Simulation summary

formula; space group; case; method; remark; result; lab value
monoclinic WGeSi; C2/c; -; r2SCAN+SOC; -; D(E) averaged from about 0.2 eV below to about 0.2 eV above E_F 0.362 states/eV per atom; -
tetragonal MgLa3Y2; P4/mmm; +1.5% uniaxial strain parallel to [110]; MACE-MPA-0 (machine-learned potential); without LO-TO splitting; ω_max(Γ) 192 cm-1; -
hexagonal LuPdSi; P63/mmc; -; HSE; doubtful: it includes the strain energy of another functional's geometry; E_form -1.0 eV/atom; -
trigonal Be2HgZn3Te6; P3m1; -; r²SCAN; -; direction-averaged hole mass m_h (harmonic mean) 0.318 m_e; -
rhombohedral AgRhS2; R-3m; -; LDA; -; atomic volume 18 Å³ per atom; -
monoclinic Al2In2NP2As; Pm; -; r²SCAN; -; "highest zone-center phonon frequency of the computed cell 677.6 cm-1; alloy formation enthalpy from the Pm parent compounds Al4NP2As and In4NP2As -49.81 meV per atom"; -
NaHf2N3; P-3m1; -; DD-r2SCANH; -; calculated VBM–CBM gap 3.2 eV; -
tetragonal Ta2Nb2GeSi; P4mm; -; PET-OMat-S (machine-learned potential); without LO-TO splitting; ω_max(Γ) 381 cm-1; -
tetragonal MnW5Si2; P-4m2; -; GGA-PBEsol; -; "isotropic aggregate V_P 5.615 km/s; transverse sound velocity v_t of the polycrystalline aggregate 3.045 km/s; θ_D from elastic constants 418.7 K"; -
monoclinic CaAuO2; C2/m; -; PET-OMAD-S (machine-learned potential); -; bulk modulus B 102 GPa; -
orthorhombic HfWO5; Amm2; -; r²SCAN; -; "crystal density 7.445 g/cm3; mean nearest-neighbor separation 1.904 Å; cell length a 3.836 Å; b lattice parameter 3.832 Å; c 13.42 Å; mean distance between the hafnium site and the 6 closest atoms 2.102 Å"; -
YTe; P4/nmm; -; r²SCAN; -; atomic volume 29 Å³ per atom; YTe (Fm-3m): volume = 28.57 Å³/atom (diffraction)
Ga2InAsSb2; Imm2; +4.5% uniaxial strain along [001], other dimensions held; HSE; -; calculated VBM–CBM gap 0.0 eV; -
rhombohedral Ba3Lu4O9; R3; -; GGA-PBEsol; -; atomic volume 16 Å³ per atom; volume = 16.24 Å³/atom (diffraction)
Si; P21/m; -; GGA-PBEsol; -; atomic volume 21 Å³ per atom; Si (Fd-3m): volume = 20.02 Å³/atom (300 K, diffraction)
trigonal In6P4AsSb; P3m1; -; PET-OMAD-S (machine-learned potential); -; "softest optical mode frequency at q = 0 (negative if unstable) 26.77 cm-1; directionally averaged lattice thermal conductivity κ_L at 300 K 6.450 W m⁻¹ K⁻¹; κ_L perpendicular to c at 300 K 7.548 W m⁻¹ K⁻¹; lattice thermal conductivity κ_L along c at 300 K 4.254 W m⁻¹ K⁻¹; κ_l,avg (300 K, no isotope scattering) 6.467 W m⁻¹ K⁻¹"; -
Mg2CdZnSe4; P-4m2; -; GGA-PBEsol; -; E_form -0.9 eV/atom; -
cubic PtRhCu2; Fm-3m; -; PBEsol+DMFT; -; "max. long-lived d moment (PM state) 0.307 μ_B; largest instantaneous d-shell magnetic moment 1.210 μ_B; m*/m_band 1.182"; -
cubic Rb2HgSe; Fm-3m; -; HSE; -; E_form -0.8 eV/atom; -
trigonal InGa2TeSe2; P3m1; -; rVV10; -; E_form -0.4 eV/atom; -
PbCdSnS3; P3m1; -1.5% biaxial strain in the (0001) plane; HISS; without LO-TO splitting; ω_max(Γ) 267 cm-1; -
trigonal Cu3CdZn2Te6; P3m1; -; r2SCAN+D4; -; calculated VBM–CBM gap 0.0 eV; -
delafossite silver aluminium oxide; R-3m; -; MACE-MPA-0 (machine-learned potential); -; atomic volume 12 Å³ per atom; AgAlO2 (P63/mmc): volume = 11.09 Å³/atom (diffraction)
tetragonal SrAuZnSi2; I-4m2; -; HSE12s; -; softest optical mode frequency at q = 0 (negative if unstable) 65.55 cm-1; -